Computed values

Sc$_2$Zr$_2$FeRuCo$_2$ in #107, +2.4% biaxial strain in the (001) plane by r2SCAN => lattice constant a 4.600 Å, lattice parameter c 12.41 Å, ρ 6.923 g/cm³, mean nearest-neighbour distance 2.757 Å, shortest Sc–neighbor distance in the first coordination shell 2.782 Å, maximum distance from Sc to its first-shell neighbors 3.252 Å
barium mercury selenide (BaHgSe$_2$) in #38, +2% uniaxial strain along [100] by LDA => calculated min. direct gap 1.163 eV [measured: unstrained BaHgSe2 (Pmc21): band gap = 1.56 eV (optical diffuse reflectance spectroscopy)]
intermetallic MgSc$_3$Ir$_2$ in #123 by PBEsol => elastic constant C$_{33}$ 89.56 GPa, elastic constant C$_{44}$ 54.82 GPa, unscreened plasma energy averaged over polarisation directions 3.974 eV, Drude plasma frequency for light polarized in the basal plane 3.717 eV, ω$_p$ ∥ c 4.443 eV, direction-averaged resistivity scaling figure of merit (ρ$_{0λ}$) 16.77 10⁻¹⁶ Ω m²
ordered Zn$_{0.25}$Hg$_{0.75}$S in #160 by r2SCAN (remark: without LO-TO splitting) => maximum zone-center phonon frequency (no LO-TO splitting) 320 cm^-1
lanthanum bismuth arsenide (La$_3$BiAs$_2$) in #71 by HSE06 (remark: without LO-TO splitting) => maximum zone-center phonon frequency (no LO-TO splitting) 157 cm^-1
CaMg2Sb2 in P-3m1, at 8 GPa by GW (G0W0@PBE) => calculated band-gap energy 1.13 eV
intermetallic Y$_2$Mn$_2$Ga in #65 by PBEsol => D(E) averaged from about 0.2 eV below to about 0.2 eV above E$_F$ 0.884 states/eV per atom, Hill-averaged shear modulus G$_H$ 33.15 GPa, E$_{VRH}$ 88.65 GPa, Hill-averaged Poisson ratio 0.337, v$_L$ (polycrystal) 4.644 km/s, S-wave velocity of the polycrystalline material 2.302 km/s
ScSbSe in #129, +3% uniaxial strain along [001] by v2-sregTM => D(E) averaged from about 0.2 eV below to about 0.2 eV above E$_F$ 0.426 states/eV per atom
indium nickel antimonide (InNiSb) in #216 by MACE-MPA-0 (machine-learned potential) => lowest zone-center optical phonon frequency (negative if imaginary) 127.8 cm^-1
rock-salt CdS in Fm-3m, +2% biaxial strain in the (001) plane by PBEsol => strain energy E$_s$ 6.691 meV/atom, mean in-plane stress σ$_∥$ (positive = tensile) 2.721 GPa
intermetallic Ba$_2$ZnIn in #123 by r2SCAN => ΔH$_f$ -0.34 eV per atom
HfSeTe in #186 by optB88-vdW => V/N 29.1 Å^3/atom
intermetallic PtAu$_5$ in #12, at 4 GPa by HSE06 => calculated band-gap energy 0.00 eV
intermetallic Nb$_2$Zn in #129 by r2SCAN => D(E) averaged from about 0.2 eV below to about 0.2 eV above E$_F$ 0.871 states/eV per atom
intermetallic Y$_3$Pd$_2$Zn in #123 by HSE06 => D(E) averaged from about 0.2 eV below to about 0.2 eV above E$_F$ 0.505 states/eV per atom
ordered In$_{0.2}$Ga$_{0.8}$P in #82 by PBEsol => hole effective mass (harmonic mean over directions) 0.194 m_e, Hill-averaged shear modulus G$_H$ 47.78 GPa, E$_{VRH}$ 119.7 GPa, elastic constant C$_{11}$ 134.7 GPa, elastic constant C$_{12}$ 48.41 GPa
Hg$_2$SnGeAs$_4$ in #82 by PET-OMat-S (machine-learned potential) (remark: metallic, and in good metals electrons carry most of the heat; the lattice part leaves out scattering by electrons, so may be too high) => lowest zone-center optical phonon frequency (negative if imaginary) 20.20 cm^-1, lattice thermal conductivity at 300 K, averaged over x, y and z 1.020 W m-1 K-1, phonon thermal conductivity perpendicular to the c-axis at 300 K 1.035 W m-1 K-1, κ$_L$ along the c axis at 300 K 0.992 W m-1 K-1, directionally averaged lattice thermal conductivity at 300 K without isotope scattering 1.025 W m-1 K-1
CuAl3 in Pm-3m by PBEsol => λ$_{ep}$ 0.450, average distance an electron travels between collisions at 300 K 12.88 nm
CaCrOS in Cmc21 by r2SCAN => net magnetic moment μ 0.00 μB per atom
MnFe2In in Fm-3m by PBEsol => ΔH$_f$ 0.26 eV per atom
intermetallic InBi in #129, +0.75% shear strain between [100] and [001] by PBEsol (remark: without LO-TO splitting) => maximum zone-center phonon frequency (no LO-TO splitting) 117 cm^-1
Cu6AlGe in P-6m2 by HSE06 => ΔH$_f$ -0.10 eV per atom
Sr2Y2AgAuSe2Te4 in Amm2 by r2SCAN+D3(BJ)-ATM => average electron effective mass 0.64 m_e
barium strontium indium oxide (BaSr$_2$InO) in #123 by SOGGA => D(E) averaged from about 0.2 eV below to about 0.2 eV above E$_F$ 0.795 states/eV per atom, Hill-averaged shear modulus G$_H$ 23.86 GPa, E$_{VRH}$ 59.74 GPa, elastic constant C$_{11}$ 63.52 GPa, elastic constant C$_{12}$ 39.70 GPa, elastic constant C$_{13}$ 20.38 GPa
strontium scandium oxide (Sr$_2$Sc$_2$O$_5$) in #12, at 10 GPa by HSE06 => calculated band-gap energy 4.87 eV
In$_5$NP$_3$As in #44 by GFN1-xTB (tight binding) => V/N 24.7 Å^3/atom
zinc titanium fluoride (ZnTiF$_6$) in #225, +3% biaxial strain in the (001) plane by r2SCAN (remark: without LO-TO splitting) => maximum zone-center phonon frequency (no LO-TO splitting) 651 cm^-1
titanium indium nitride (Ti$_2$InN) in #166 by r2SCAN => ΔH$_f$ -1.18 eV per atom
lanthanum lutetium vanadium oxide (LaLuV$_2$O$_8$) in #119, +1% biaxial strain in the (001) plane by rMS-RPBEl => strain energy E$_s$ 1.299 meV/atom, mean in-plane stress σ$_∥$ (positive = tensile) 1.848 GPa
Ba$_3$SiO in #74 by PBEsol => Hill-averaged shear modulus G$_H$ 16.99 GPa, E$_{VRH}$ 44.96 GPa, Hill-averaged Poisson ratio 0.323, v$_L$ (polycrystal) 3.558 km/s, S-wave velocity of the polycrystalline material 1.820 km/s, θ$_D$ from elastic constants 196.4 K
FrCsPb2F6 in Fm-3m, -2.4% biaxial strain in the (111) plane, other dimensions held by PBEsol => strain energy E$_s$ 8.286 meV/atom, mean in-plane stress σ$_∥$ (positive = tensile) -2.604 GPa
silver aluminum selenide (AgAlSe$_2$) in #115, -0.75% biaxial strain in the (001) plane by PBEsol+D3(BJ) => V/N 23.2 Å^3/atom [measured: unstrained AgAlSe2 (I-42d): volume = 23.83 Å³/atom (diffraction)]